DFT results

We ran DFT-PBEsol on As1 O4 Ta1 (space group Cmmm) (at 4.5 GPa) and found that its lattice constant a is 6.678 Å, its cell length b is 6.809 Å, its unit-cell parameter c is 3.093 Å, its D_calc is 7.555 g cm⁻³, its mean nearest-neighbour distance is 1.993 Å and its shortest Ta nearest-neighbour distance is 1.951 Å.
We ran PBE+U on B4 Cu11 Gd3 (space group P6/mmm) and found that its E_form is -0.01 eV atom⁻¹.
When Co2 Rh1 (space group P-3m1) is calculated with DFT-r2SCAN, the average volume per atom is 12.1 A^3/atom.
When Gd4 Pt1 Zn1 (space group F-43m) is calculated with PBE+U, the magnetic moment per atom is 4.97 Bohr magnetons per atom.
When TaNbO4 (space group Cmmm) (at 12 GPa) is calculated with DFT-PBEsol, the average volume per atom is 11.2 A^3/atom.
When CsPbI3 (space group Pm-3m) is calculated with PBE+D3, the effective mass of electrons is 0.15 m0.
When beta-Co is calculated with rSCAN, the density of electronic states g(E) within roughly 0.2 eV on either side of the Fermi level is 0.697 states/eV per atom, the Fermi velocity averaged over the Fermi surface is 5.223 10⁵ m/s, the near-EF spin polarization is -63.24 % and the max. atomic spin moment ms is 1.935 μB. Experiment gives Co (cubic close-packed (fcc), nanocrystalline, Fm-3m) an ordered moment of 1.8 μB (film, 21.6 nm, for Co, 300 K, SQUID magnetometry).
When corundum-type Cr2O3 (biaxial ε∥ = +1%, (0001) plane) is calculated with PET-OMat-S (machine-learned potential), the average volume per atom is 10.4 A^3/atom. Experimentally, unstrained Cr2O3 (R-3c) has a volume of 9.62 Å³/atom (diffraction).